Simulation summary

| Formula | Space group | Theory | Computed VBM–CBM gap [eV] | measured |
|---|---|---|---|---|
| BaCoRuO5 | P42/mmc | DFT-HSE06 | 2.10 | - |
| NbVO5 | Pnma | DD-r²SCANH with spin-orbit coupling | 3.94 | - |
| Ga3AlO6 | C2/c | DFT-r2SCAN | 3.28 | Al0.5Ga1.5O3 (alloy, monoclinic beta, C2/m): band gap 5.15 eV (film, XPS energy loss onset) |
| Ba3(BO3)2 | R-3c | DFT-HSE06 | 6.02 | - |
| TiF4 | P-421m | r²SCAN+U+rVV10 | 5.31 | - |
| Ge2KLiNa2Si2 | Pnma | DFT-HSE06 | 1.50 | - |
| AgAlAu6Zn2 | P4/mmm | r²SCAN+rVV10 | 0.00 | - |
| CuHfNiO4 | P1 | r²SCAN+U | 1.24 | - |
| Y3CuAs2O2 | Pnma | r²SCAN+rVV10 | 0.31 | - |
| Ir2O7W | P-1 | r²SCAN+rVV10 | 0.00 | - |
| Cu3Ir2O6Sc | P63/mcm | DFT-r2SCAN | 1.27 | - |
| F8TaY | P21 | HSE06+D3 | 8.24 | - |
| GaAlO3 | R32 | r²SCANh | 5.94 | GaAlO3 (alloy, R-3c): band gap 6.45 eV (film, XPS energy-loss onset) |
| AgCuO4RhTi | P4/nmm | r²SCAN+U | 0.00 | - |
| BiCu3F11Fr2 | Cm | r²SCAN+U | 2.63 | - |
| melilite-type Ge2MgO7Sr2 | - | DFT-r2SCAN | 4.38 | - |
| FeMo2Ti | F-43m | DFT-r2SCAN | 0.00 | - |
| CoBO3 | R-3c | DFT-HSE06 | 3.27 | - |
| Mn2(NH3)(NH2)N | P-1 | r²SCAN+rVV10 | 0.37 | - |
| Co2IrB | Cmcm | DFT-r2SCAN | 0.00 | - |
| VTcO4 | I41md | DFT-HSE06 | 1.30 | - |
| FLuO3Th | R-3m | DD-r²SCANH with spin-orbit coupling | 7.44 | - |
| bismuth ruthenate (Bi2Ru2O7) | Fd-3m | DFT-r2SCAN | 0.00 | - |
| CaGe2Bi2 | P63/mmc | DFT-r2SCAN | 0.00 | - |